Calculations on C<sub>6</sub>Si<sub>3</sub>Ti<sub>2</sub>V (P3m1) (-2% [11-20] uniaxial strain) with PBEsol yield a mean density of states in a window of roughly ±0.4 eV centred on E<sub>F</sub> of 0.297 states/eV per atom, a strain energy of 4.520 meV/atom and a uniaxial stress σ (positive in tension) of -6.345 GPa.
Calculations on Cu<sub>2</sub>NbSn<sub>4</sub>Zr (Cm) (8 GPa) with r2SCAN yield an a of 17.04 Å, a lattice parameter b of 5.680 Å, a c-axis lattice parameter of 9.004 Å, a ρ of 8.984 g/cc, an average nearest-neighbor distance of 2.716 Å and a minimum distance from Zr to its nearest neighbors of 2.916 Å.
With LDA, we obtain for Cd<sub>2</sub>O<sub>8</sub>Ta<sub>3</sub> (C2/m) (in the Mg<sub>2</sub>Ta<sub>3</sub>O<sub>8</sub> lattice) a computed band gap of 0.00 eV.
Calculations on AgY<sub>4</sub>Zn (P4/mmm) with HSE06 yield a computed band gap of 0.00 eV.
With LDA, we obtain for ordered Ti<sub>0.8</sub>Zr<sub>0.2</sub>Se<sub>2</sub> (P-3m1) (+1.5% [1-100]/[11-20] shear strain) a mean density of states in a window of roughly ±0.4 eV centred on E<sub>F</sub> of 0.396 states/eV per atom.
With MS0, we obtain for strontium metatantalate (P-31m) (+1.2% biaxial strain parallel to (10-10)) a strain energy of 1.769 meV/atom and a half-trace of the in-plane stress tensor (compression negative) of 1.862 GPa.
With HSE06, we obtain for C<sub>4</sub>NbSiTa<sub>2</sub> (P3m1) a computed band gap of 0.00 eV.
Calculations on La<sub>2</sub>RbSe<sub>4</sub>Tl (P-6m2) with PBEsol yield a m<sub>e</sub>* of 0.86 m₀.
Calculations on BiO<sub>5</sub>RbSr<sub>2</sub> (Immm) with HSE06 (remark: doubtful) yield a reciprocal of the direction-averaged inverse hole effective mass of 2.576 m₀.
With HSE06, we obtain for AuCa<sub>2</sub>Pt (Amm2) (+2.4% [100] uniaxial strain) a cell volume per atom of 24.6 Å3/atom.
Calculations on Be2Zn5S7 (R3m) with PBEsol yield a computed band gap of 2.50 eV.
Calculations on BrPPbSr (Pmm2) with LDA yield a ΔE<sub>f</sub> of -0.81 eV atom⁻¹.
Calculations on orthorhombic lanthanum cuprate (-3% biaxial strain parallel to (001)) with r2SCAN yield a cell volume per atom of 13.3 Å3/atom. Experimentally, unstrained La2CuO4 (Cmce) has a volume of 13.63 Å³/atom (diffraction).
Calculations on ordered Rb<sub>0.75</sub>K<sub>0.25</sub>Na<sub>0.5</sub>Li<sub>0.5</sub>Te (Fmm2) with r2SCAN yield a m<sub>e</sub>* of 0.25 m₀.
Calculations on ordered Cd<sub>0.25</sub>Hg<sub>0.25</sub>Zn<sub>0.5</sub>Te (Amm2) (Cm atomic arrangement with 46% mixed pairs) with MACE-MPA-0+D3(BJ) (machine-learned potential) yield a bulk modulus B of 46 GPa.
With r2SCAN, we obtain for CoIr3 (I4/mmm) (on the lattice of CoPt3) (remark: doubtful) an orbital part of the moment on the most strongly magnetic element of 0.042 μ_B.
Calculations on C6H11F6N2P (P21/c) with r2SCAN+rVV10 yield a cell volume per atom of 9.1 Å3/atom. Experimentally, it has a volume of 9.88 Å³/atom (173 K, diffraction).
With LDA, we obtain for Cs<sub>2</sub>F<sub>5</sub>W (P4/mmm) (remark: doubtful: it includes the strain energy of another functional's geometry) a ΔE<sub>f</sub> of -2.68 eV atom⁻¹.
Calculations on Cu2HgGeSeS2Te (Cm) (on the lattice of Cu2HgSiSeS2Te) with HSE06 yield a computed minimum direct band gap of 0.811 eV.
With ωB97X, we obtain for ordered ZrSi<sub>0.5</sub>Ge<sub>0.5</sub>O<sub>4</sub> (I-4m2) a computed minimum direct band gap of 12.16 eV and a median of the optical transition energies of 16.86 eV.
With r2SCAN, we obtain for Au<sub>2</sub>PtSc<sub>3</sub> (P4/mmm) a ρ of 10.64 g/cc, an average nearest-neighbor distance of 2.889 Å, an a of 3.361 Å, a c-axis lattice parameter of 9.997 Å and an Au-site bond length averaged over the 8 nearest neighbours of 2.928 Å.
With BLYP+D3, we obtain for C<sub>4</sub>H<sub>8</sub>N<sub>10</sub>S<sub>8</sub> (P-1) a reciprocal of the direction-averaged inverse hole effective mass of 1.962 m₀.
Calculations on C2H4N2O2 (P21/c) with HSE06+BSE yield a lowest direct exciton binding energy of 1.797 eV, a photon energy of the first optically allowed exciton resonance of 4.136 eV and a n at 589 nm including e–h interaction of 1.800.
With r2SCAN, we obtain for dicalcium manganate (I4/mmm) (in the Ca<sub>2</sub>TaO<sub>4</sub> lattice) a computed band gap of 0.00 eV.
Calculations on Ge<sub>2</sub>Y (I4<sub>1</sub>/amd) with PBEsol yield a mean density of states in a window of roughly ±0.2 eV centred on E<sub>F</sub> of 0.337 states/eV per atom.
With PBEsol, we obtain for UCdO4 (R-3m) (remark: doubtful) a m<sub>e</sub>* of 3.70 m₀.
With PBEsol+DMFT, we obtain for VNi3Se4 (Imm2) a largest screened d-shell local moment in the paramagnetic phase of 1.150 μ_B, a maximum short-time (τ = 0) d-shell moment of 2.132 μ_B and a quasiparticle mass enhancement of 1.792.
Calculations on La3RhS2 (I4/mmm) with HSE06 yield a wavenumber of the lowest-lying optical phonon at the Brillouin zone centre (negative if imaginary) of 55.79 cm⁻¹.
Calculations on AlIr<sub>6</sub>Zn<sub>5</sub> (Immm) (+1% [100] uniaxial strain) with SevenNet-0 (machine-learned potential) yield a strain energy of 0.580 meV/atom and a uniaxial stress σ (positive in tension) of 1.456 GPa.
With evGW0@r2SCAN, we obtain for ordered Hf<sub>0.75</sub>Zr<sub>0.25</sub>O<sub>2</sub> (Cmmm) a computed band gap of 5.22 eV.
With r2SCAN, we obtain for tantalum digermanide (P6<sub>2</sub>22) an elastic stiffness coefficient c<sub>33</sub> of 423.9 GPa, an elastic stiffness coefficient c<sub>44</sub> of 111.7 GPa, a ν<sub>H</sub> of 0.211, a v<sub>L</sub> (polycrystal) of 5.338 km/s, a polycrystalline transverse sound velocity of 3.231 km/s and a Θ<sub>D</sub> (elastic) of 421.7 K.
With HSE06, we obtain for SrTlO6I (P312) (-2% uniaxial strain along [1-100]) a computed band gap of 3.41 eV.